First-principles data

[MS0] ZrS2 in R-3m, +1% biaxial strain in the (0001) plane, other dimensions held: theoretical direct band gap = 1.844 eV
[HSE06] ordered Ga0.625In0.375Sb in P3m1: theoretical direct band gap = 0.183 eV
[HSE06] InAsO3 in R3m: theoretical direct band gap = 4.938 eV
[HSE06] LuVO4 in I41/a, at the lattice parameters of ScVO4: theoretical direct band gap = 4.236 eV [experiment: unstrained LuVO4 (I41/amd): band gap = 3.8 eV (single crystal)]
[BEEF-vdW] AgTaCl6 in R-3, -0.75% biaxial strain in the (0001) plane: theoretical direct band gap = 2.179 eV
[HSE06] Pb3Sn2Se4Te in R3m, +6.75% [0001]/[1-100] shear strain: theoretical direct band gap = 0.419 eV
[HSE06] Sc5AlN6 in P2/m: theoretical direct band gap = 1.169 eV, hole effective mass (harmonic mean over directions) = 0.363 m₀
[MS2] HfTiN2O in I4mm: theoretical direct band gap = 1.736 eV
[r2SCAN] A-La2O3, uniaxially strained by +2% along [1-100], zero transverse strain: theoretical direct band gap = 4.363 eV [experiment: La2O3 (C-form, Ia-3): optical gap = 5.6 eV (film, onset of strong absorption, UV absorption edge)]
[AM05] ordered Sr0.5Ca0.5O2 in C2: theoretical direct band gap = 3.417 eV
[HSE06] AgPb2Br5 in C2/c: theoretical direct band gap = 3.076 eV
[B3PW91] NiAs-type BaO in P63/mmc, +2% (10-10) biaxial strain: theoretical direct band gap = 4.231 eV [experiment: unstrained BaO (NaCl type, Fm-3m): smallest direct gap = 3.98 eV (single crystal, 2 K, direct gap at X point)]
[r²SCANh+SOC] Cs2Cd2BrCl5 in Cm: theoretical direct band gap = 4.322 eV
[QSGW] BN in F-43m: theoretical direct band gap = 11.97 eV [experiment: BN (hexagonal (h-BN), P63/mmc): smallest direct gap = 6.45 eV (film, doped, 300 K, photocurrent excitation spectroscopy)]
[LDA (VWN)] Ti2PtNiGe2 in R3m, +2% uniaxial strain along [0001], other dimensions held: theoretical direct band gap = 1.159 eV
[HSE06] GeSnO3 in R-3c: theoretical direct band gap = 3.550 eV
[vdW-DF-cx] NiO2 in P63mc, -1.5% (0001) biaxial strain (remark: doubtful: it relaxed to a cell whose proportions differ from the given one's by over 8%): theoretical direct band gap = 0.952 eV
[HSE06] wurtzite Si0.5Ge0.5 in P63mc, under 2 GPa pressure: theoretical direct band gap = 1.143 eV
[DD-RSH-CAM+SOC] Ge3S2BrCl in Cm: theoretical direct band gap = 1.149 eV
[AM05] ordered Mg0.25Zn0.75O in P-43m: theoretical direct band gap = 1.349 eV [experiment: Mg0.25Zn0.75O (alloy, wurtzite, P63mc): band gap = 3.8 eV (film, 300 K, optical absorption)]
[HSE06] CaBiS2Br in C2/m, +1% (010) biaxial strain: theoretical direct band gap = 2.939 eV
[r2SCAN] K2Ag2TiS4 in C222: theoretical direct band gap = 2.149 eV
[mBJ] CdB2SiO6 in R-3: theoretical direct band gap = 6.715 eV
[r2SCAN] BaSnF6 in Fm-3m, +1.6% (001) biaxial strain: theoretical direct band gap = 6.652 eV